Computed values

With PET-OMAD-S (machine-learned potential), we obtain for Ca<sub>4</sub>Cu<sub>8</sub>SnGeAs<sub>6</sub> [I-42m, #121] a mean atomic volume of 17.5 Å3/atom. Experiment gives CeSF (P4/nmm) a volume of 18.45 Å³/atom (diffraction). Calculations on CeSF [P4/nmm] with DFT-r2SCAN yield a mean atomic volume of 18.3 Å3/atom. Calculations on MnAl6 [Cmcm] (-2.25% uniaxial strain along [001]) with PET-OMAD-S (machine-learned potential) yield a mean atomic volume of 14.8 Å3/atom. When unstrained SiC (P3m1) is measured, the volume is 10.33 Å³/atom (diffraction). With DFT-PBEsol, we obtain for 33R-silicon carbide (biaxially strained by -1.2% in the (10-10) plane) a mean atomic volume of 10.1 Å3/atom. With PET-OMat-S (machine-learned potential), we obtain for W<sub>8</sub>Pt [I4/mmm, #139] (under an applied pressure of 16 GPa) a mean atomic volume of 15.4 Å3/atom. Experimentally, C26H10F2N4S2 (P-1) at ambient pressure has a volume of 11.63 Å³/atom (298 K, diffraction). Calculations on C26H10F2N4S2 [P-1] (at 4 GPa) with HSE06+D3 yield a mean atomic volume of 9.6 Å3/atom. Calculations on Ga<sub>4</sub>SnSb<sub>2</sub>Te [Fmm2, #42] (biaxially strained by +1.6% in the (001) plane) with Hartree-Fock yield a mean atomic volume of 31.6 Å3/atom. Calculations on Ca<sub>3</sub>Sc<sub>2</sub>O<sub>6</sub> [I4/mmm, #139] with DFT-PBEsol yield a mean atomic volume of 13.5 Å3/atom. With WC, we obtain for BaInCuS3 [Cmcm] a mean atomic volume of 21.5 Å3/atom. With AM05, we obtain for Sn5SiGe6 [P3m1] (-1% biaxial strain in the (0001) plane) a mean atomic volume of 27.3 Å3/atom. With DFT-r2SCAN, we obtain for Fe<sub>2</sub>PtB<sub>2</sub> [P4/mbm, #127] (remark: doubtful) a mean atomic volume of 10.0 Å3/atom. In the lab, Cu3PSe4 (Pmn21) shows a volume of 20.45 Å³/atom (diffraction). Calculations on enargite-type copper selenophosphate with DFT-PBEsol yield a mean atomic volume of 19.9 Å3/atom.